Simulation summary

As measured, SiO2 (P6422) has a volume of 13.23 Å³/atom (diffraction). PBE predicts that high quartz (SiO2) has a volume of 14.0 Å3/atom.

As measured, SiC (R3m) has a volume of 10.37 Å³/atom (24-layer polytype, diffraction). LDA predicts that 24R-SiC [R3m] has a volume of 10.1 Å3/atom.